According to r²SCAN, an O atom (neighbours In at 2.13 Å (which has 5 O), In at 2.16 Å (5 O), In at 2.17 Å (4 O), In at 2.23 Å (6 O); 3.47 Å from the defect) at an O vacancy (charge +1; the missing O was bonded to 1 In and 2 Zn; nearest metals Zn at 2.0 Å, In at 2.2 Å, Zn at 2.9 Å, Ga at 3.1 Å and Ga at 3.3 Å) in underdense amorphous InGaZnO4 of density 5.24 g/cm³ (remark: not checked against measurements; a learned potential made the glass; it may ionize in a larger cell; this form is never the stable one in HSE06) has a ¹⁷O isotropic hyperfine coupling constant of -91.0 MHz, a smallest-magnitude principal component of the oxygen-17 hyperfine interaction of -86.0 MHz, an oxygen-17 principal hyperfine parameter A of intermediate magnitude of -87.0 MHz and a largest-magnitude ¹⁷O A-tensor principal component of -100 MHz.
According to HSE06 on r2SCAN geometries, an O atom (bonded to 2 In and 2 Zn; 2.56 Å from the defect) at an O vacancy holding two H (charge +2; as one H on metal and a hydroxyl; the missing O was bonded to 1 In, 1 Ga and 2 Zn; nearest metals In at 1.8 Å, Zn at 2.0 Å, Zn at 2.2 Å, Ga at 2.4 Å and Zn at 3.6 Å) in amorphous In-Ga-Zn oxide (In:Ga:Zn = 2:1:1) (remark: such values missed their lab check; a learned potential made the glass) has a NQCC C_Q for ¹⁷O of 3.33 MHz.
At the ωB97X-D3(BJ) level, gaseous SiMe2F (name: fluorodimethylsilicon) shows a ZPE correction of 2.074 eV.
According to ωB97M-V//ωB97X-D3(BJ), the gas-phase dissociation tBuSH⁺ → StBu⁺ (rearranged) + H (parent molecule: tert-butanethiol) (remark: not checked against measurements) has an energy of dissociation at 0 K of 1.12 eV.
According to transition-state theory on r2SCAN+rVV10, the reaction Hf-N-H* + AlCl3 → Hf-N-AlCl2* + HCl (next cycle's ligand exchange; following N-H* + HfCl4 → N-HfCl3* + HCl and then N-HfCl3* + NH3 → N-HfCl2(NH2)* + HCl and then N-HfCl2(NH2)* + NH3 → N-HfCl(NH2)2* + HCl and then N-HfCl(NH2)2* + NH3 → N-Hf(NH2)3* + HCl; the grafted Hf is bonded to one N and two NH2 of the surface) on β-Si3N4(0001) with 6.0 NH2 and 6.0 NH per nm² (1.50 nm² cell) (remark: this method missed its lab check on barriers; the products lie above the transition state; the saddle may be that of another motion) has a log10 k_ads→TS (k in s⁻¹) at 100 °C of -2.4, a log10 k_ads→TS (k in s⁻¹) at 200 °C of 0.9, a log10 k_ads→TS (k in s⁻¹) at 300 °C of 3.1 and a log10 k_ads→TS (k in s⁻¹) at 400 °C of 4.6.
According to rev-vdW-DF2, the surface step CHCHCHCH(C)O* + O* → CHCCHCH(C)O* + OH* on the (111) face of molybdenum (remark: this method missed its lab check) has a transition-state energy relative to the separately adsorbed reactants of 1.66 eV.
According to r2SCAN-D4//ωB97X-D3(BJ), the gas-phase dissociative electron attachment e⁻ + Ir(EtCp)(C2H4) → Ir(EtCp)⁻ + C2H4 (remark: not checked against measurements) has a 0 K thermochemical threshold energy of 1.88 eV.
According to CCSD(T)//PBE0-D3(BJ), the gas-phase reaction Mg(NMe2)2 + H2O → Mg(NMe2)(OH) + HNMe2 (remark: not checked against measurements) has a heat of reaction at 298 K (ΔH, negative if exothermic) of -67.4 kJ mol⁻¹.
According to HSE06, a substitutional Ba impurity at the Al site in sapphire (aluminum(III) oxide) (remark: a lower state may be missing; the host's gap may be too narrow; not checked against measurements) has a (2+/+) double donor level above the valence band of 0.83 eV, a (2+/+) double donor level below the conduction band of 7.28 eV, a (+/0) donor level above the valence band of 1.27 eV, a (+/0) donor level below the conduction band of 6.84 eV, a (0/-) acceptor level above the valence band of 1.73 eV and a (0/-) acceptor level below the conduction band of 6.38 eV.
According to r2SCAN+rVV10//rev-vdW-DF2, cyclo[CCCH(O)CHCH](ads) + O(ads) → cyclo[CCCCH(O)CH](ads) + OH(ads) on Ru(10-15) (remark: not checked against measurements) has a reaction energy at infinite separation of the adsorbed species of 0.43 eV.
At the harmonic transition-state theory on r2SCAN+rVV10//rev-vdW-DF2 level, bond cleavage in CH3NH* yielding CH3* and NH* on the Sc/Si-terminated (010) facet of ScSi (axes chosen so that c < a < b) (remark: the same calculation in rev-vdW-DF2 missed its lab check on barriers) shows a log10(k1/s⁻¹), forward step, T = 200 °C of -6.3, a log10(k1/s⁻¹), forward step, T = 300 °C of -2.8 and a log10(k1/s⁻¹), forward step, T = 400 °C of -0.3.
At the scalar-relativistic r2SCAN level, an isolated pair of neutral As and Tc atoms (lowest electronic state found, relative to the separate atoms) (remark: not checked against measurements) shows an interaction energy ΔE_int at 0.3 Å of 8912.5 eV, an interaction energy ΔE_int at 0.35 Å of 5960.7 eV, an interaction energy ΔE_int at 0.4 Å of 4140.6 eV, an interaction energy ΔE_int at 0.45 Å of 2997.9 eV, an interaction energy ΔE_int at 0.5 Å of 2172.9 eV and an interaction energy ΔE_int at 0.6 Å of 1144.4 eV.
At the r2SCAN+rVV10 level, the band of the Ge-H stretch of GeH bonded to Ge and two Si (2 modes per cell) at the reacting site before the step BH3(g) + H* → BH2* + H2(g) (at a surface Ge atom next to Ge) on H:Si(001)-2×1 (2.4 nm² cell) (remark: not checked against measurements; this method's intensities are noisy on Si and Ge, and weak ones by twofold or more) shows an integrated IR absorption intensity per cell, polarised along the surface normal of 52 km/mol.
According to CCSD(T)//ωB97X-D3(BJ), gaseous SiH2I (name: iodosilyl radical) has an IE_ad of 7.61 eV.
According to LAK on r2SCAN geometries, GaN (P63mc) with Sn on 1.39% of the Ga sites (6.1×10²⁰ cm⁻³) (periodic array of neutral dopants, at the undoped r2SCAN lattice, no spin-orbit coupling) (remark: not checked against measurements) has a no. of mobile electrons per dopant atom of 1.
At the r2SCAN+rVV10 level, an isolated slab of 6 cation layers cleaved from bulk rutile GeO2 (P42/mnm) along the (101) plane (2×1 cell, with 2 H2O taken up on each face per 46 Å² cell) (remark: not checked against measurements) shows an average bond length of 2-fold coordinated surface O of 1.80 angstrom, an average q_Bader of surface O bound to 2 cations of -1.24 e, an average bond length of 3-fold coordinated surface O of 1.92 angstrom, an average q_Bader of surface O bound to 3 cations of -1.28 e, a ⟨M–OH⟩ bond length for surface OH on 1 metal center of 1.84 angstrom and an average Bader charge per surface OH with 1 cation neighbor of -0.62 e.
At the optB88-vdW//rev-vdW-DF2 level, MoF3* on Si-terminated Mo3Si(110) (remark: the same calculation in rev-vdW-DF2 missed its lab check) shows an adsorption energy E_ads (negative = bound) of -3.72 eV and an energy of formation from Mo(s), HF(g) and H2(g) of -2.55 eV.
At the r2SCAN+rVV10 level, scandium-doped ZrO2 in the polar Pca2_1 phase, Sc on 6.25% of cation sites with compensating V_O on 1.56% of O sites (clamped to the polar phase's (111) plane at -2% biaxial strain, in its own lowest orientation, one quasi-random Zr30Sc2O63 cell) (remark: not checked against measurements) shows a shortest pseudocubic lattice parameter of 5.030 angstrom, an intermediate pseudocubic lattice constant of 5.062 angstrom and a longest pseudocubic lattice constant of 5.213 angstrom.
At the HISS level, an O dangling bond (backed by two Hf) with F in place of the O near the interface of amorphous HfO2 on monolayer WSe2 (1.5 Å into the amorphous HfO2 from interface 1) (remark: one site in one model; not checked against measurements) shows a passivation reaction energy (negative if exothermic) exchanging atoms with F2 molecules and O2 molecules (Fermi level at mid-gap of monolayer WSe2) of -1.59 eV.
At the r2SCAN+rVV10 level, the reaction SiH4(g) + NH2* → NH(SiH3)* + H2(g) (exchange with a surface group; the two bonds swap partners) at a surface Ga atom on H-passivated GaN(0001), except at the reaction site (H on three top atoms in four, a neighbouring Ga bears H, 1.05 nm² cell) (remark: the surface rearranged as it relaxed) shows a length of the newly formed Si-N bond in the product of 1.69 angstrom.
At the transition-state theory on HSE06-D3(BJ)//r2SCAN+rVV10 level, the reaction O-Hf(NEtMe)3* + MeOH → O-Hf(NEtMe)2(OMe)* + HNEtMe (co-reactant's ligand exchange; following O-H* + Hf(NEtMe)4 → O-Hf(NEtMe)3* + HNEtMe; the grafted Hf is bonded to one O and one OH of the surface) on α-cristobalite SiO2(101) with 4.9 single silanols per nm² (1.63 nm² cell) (remark: r2SCAN+rVV10 missed its lab check on barriers; a barrierless path may exist; the products lie above the transition state) shows a log10 k_ads→TS (k in s⁻¹) at 100 °C of 10.5, a log10 k_ads→TS (k in s⁻¹) at 200 °C of 11.0, a log10 k_ads→TS (k in s⁻¹) at 300 °C of 11.3 and a log10 k_ads→TS (k in s⁻¹) at 400 °C of 11.6.
According to optB88-vdW//rev-vdW-DF2, the elementary step CH3CH2CH2* + * → CH3CH2CH* + H* on Al3Ti(110) with Al termination (remark: the same calculation in rev-vdW-DF2 missed its lab check) has an intrinsic activation energy of the surface step, from the adsorbed reactant of 1.11 eV.
At the transition-state theory on r2SCAN+rVV10 level, one H2O molecule in TiO2 (amorphous) (at one cell's bottleneck, centred 1.88 Å from the nearest atom of the undisturbed glass, closest contact H to O 1.32 Å) (remark: not checked against measurements; a learned potential made the glass; may hold only below about 10^1 Pa; for the intact gas, which may also react with the glass; the gas reacts beyond the saddle; a lower path may be missing; uncertain by an order of magnitude or more; a real film may be far more permeable) shows a cell-specific log10 permeability (mol/(m s Pa), dilute gas, T = 25 °C) of -39.0.
At the B3LYP-D4/C-PCM level, the intermediate in the aqueous cleavage of the Ge-H bond of GeH(GeH3)2-H (a cluster model of germanium) by NH3 (3 further explicit waters, etchant at 1 mol/L, direct path with no adduct; at this point: with the bond broken and a new group on the center) shows an internuclear distance of the scissile Ge–H bond to the leaving group of 3.833 angstrom, an interatomic distance between Ge and N in the new bond of 1.972 angstrom and a ∠(new bond, bond to LG) of 39 °.
According to ωB97M-V/SMD//B3LYP-D4, the second transition state in the aqueous cleavage of the Ge-Si bond of Ge(OSiH3)3-SiH3 (a cluster model of SiGe under its native oxide) by HF2⁻ (3 further explicit waters, etchant at 1 mol/L, associative path; at this point: Ge-F forms and H transfer) has a Wiberg bond index of the Ge–Si bond to the leaving group of 0.89, an IAO partial charge of the central Ge of 1.33 e, a q_IAO(leaving Si) of 0.41 e and a Ge-F Wiberg bond order (forming bond) of 0.20.
At the r²SCAN level, an H atom (neighbours Ga at 1.57 Å (which has 3 O), Ga at 1.85 Å (4 O); nearest O at 2.31 and 2.39 Å) at interstitial H (charge -1; as H on metal; nearest metals Ga at 1.6 Å, Ga at 1.9 Å, Ga at 2.8 Å, Ga at 2.9 Å and Ga at 2.9 Å) in a-Ga2O3 (remark: such values missed their lab check, which had only other elements; a learned potential made the glass; usually not the lowest form at this charge) shows a C_Q(²H) of 0.088 MHz and a quadrupolar asymmetry of 0.13.
According to ωB97M-V//ωB97X-D3(BJ), the protonolysis reaction Zn(C2H5)2 + CH3CH(CH3)OH → Zn(CH3CH(CH3)O)(C2H5) + C2H6 in the gas phase has a κ_Eck at 100 °C for the highest-lying TS of 4.6, a κ_Eck at 200 °C for the highest-lying TS of 2.4, a κ_Eck at 300 °C for the highest-lying TS of 1.8 and a κ_Eck at 400 °C for the highest-lying TS of 1.5.
At the PBEsol level, diffusion of the interstitial O along the Σ3 (111)[1-10] symmetric tilt grain boundary in CsCl-type NiAl (remark: not checked against measurements) shows a ΔE_seg (reference: same defect in bulk NiAl, negative = segregation favored) of -1.32 eV.
According to r2SCAN+rVV10, substitutional Mn on the Mo site next to Te vacancy in freestanding 2H-MoTe2 monolayer (remark: such values missed their lab check) has a (-/2-) double acceptor level above the valence band of 1.58 eV, a (-/2-) double acceptor level below the conduction band of -0.41 eV and an absolute (-1/-2) transition level (vacuum level = 0) of -3.49 eV.
According to PBEsol, MoPt2 (space group Immm) (remark: the lattice has imaginary phonons at 295 K in one or more functionals) has a length of lattice vector a of 2.746 angstrom, a b lattice parameter of 3.9318 angstrom and a unit-cell parameter c of 8.2628 angstrom. Experiment gives it a = 2.748, b = 3.915, c = 8.238 Å (diffraction, on the paper's own axes).
At the CCSD(T)//ωB97X-D3(BJ) level, HCOCl → CHCl + O (gas phase) (remark: not checked against measurements; a ground state's spin is unsure; spin-contaminated) shows a bond dissociation energy (BDE) at 0 K of 7.70 eV.
According to transition-state theory on rev-vdW-DF2//r2SCAN+rVV10, tetrakis(dimethylamido)hafnium adsorbed on a full inhibitor layer of (dimethylamino)trimethylsilane (bound by SiMe3(NMe2) → SiC3H9* + C2H6N*; 1.3 per nm²), less one molecule per cell, on clean (001) surface of C54-type TiSi2 (1.57 nm² cell) (remark: not checked against measurements; the inhibitors move aside, over an unknown barrier; the slab has a lower form; with estimated vibrations) has an Arrhenius activation energy of molecular desorption at 250 °C of 2.60 eV, a 150 °C rate constant for desorption as the intact molecule, as log10(k/s⁻¹) of -6.9, a 250 °C rate constant for desorption as the intact molecule, as log10(k/s⁻¹) of -0.9 and a 350 °C rate constant for desorption as the intact molecule, as log10(k/s⁻¹) of 3.1.